First-principles data

rhombohedral ZnIn₂GeO₆ (R3), ε_[0001] = -1.6%, uniaxial | evGW0@r²SCAN | computed smallest direct gap 3.719 eV
hexagonal Na₃Sc₃Ga₂N₆ (sodium scandium gallium nitride) (P6̄), +0.8% biaxial strain parallel to (0001) | HSE06 | computed smallest direct gap 1.043 eV
C2N2Se2 (P212121) | HSE06+D3(BJ) | computed smallest direct gap 3.423 eV
monoclinic Bi₂TaVO₈ (bismuth tantalum vanadium oxide) (P2/c) | HSE06 | computed smallest direct gap 3.836 eV
trigonal SrTiV₂O₈ (strontium titanium vanadium oxide) (P3̄m1) | DD-r²SCANH | computed smallest direct gap 4.523 eV
orthorhombic ordered Cs₀.₅K₀.₅NbO₃ (Amm2) | HSE06 | computed smallest direct gap 4.998 eV
paraelectric LiTaO₃ | HSE06 | computed smallest direct gap 4.814 eV [experiment: LiTaO3 (R3c): smallest direct gap 4.9 eV (298 K)]
YAlTa2O8 (P2) | HSE06 | computed smallest direct gap 5.463 eV | median energy of optical excitations 10.47 eV
rhombohedral Cd₂Zn₅S₇ (cadmium zinc sulfide) (R3m) | AK13 | computed smallest direct gap 3.091 eV
tetragonal SrHfO3 (I4/mcm) | WC | computed smallest direct gap 4.085 eV [experiment: SrHfO3 (Pnma): band gap 6.1 eV (film, spectroscopic ellipsometry)]
trigonal ordered Zr₀.₂Ti₀.₈Se₂ (P3̄m1), at 1 GPa | HISS (remark: doubtful) | computed smallest direct gap 0.970 eV
Fr2SnH6 (P-3m1) | HSE06 | computed smallest direct gap 2.324 eV | isotropic shear modulus μ (Hill approximation) 8.20 GPa | Young's modulus E in the Hill approximation 20.32 GPa | elastic tensor component C11 33.50 GPa | elastic tensor component C12 10.49 GPa | elastic tensor component C13 6.37 GPa
LiAs3O8 (C2/m), +3% biaxial strain in the (001) plane | r2SCAN | computed smallest direct gap 1.566 eV
P4SO6 (P21/c), at 1 GPa | RS-DDH | computed smallest direct gap 5.676 eV
rhombohedral Pb₃CdSe₂Te₂ (R3̄m), -0.75% biaxial strain parallel to (112̄0) | B3PW91 | computed smallest direct gap 1.581 eV
delafossite ScCuO2 (R-3m), +4.5% biaxial strain in the (0001) plane, other dimensions held | TPSS | computed smallest direct gap 2.332 eV [experiment: unstrained ScCuO2 (3-layer polytype, R-3m): optical gap 3.88 eV (powder, UV-vis absorption spectra)]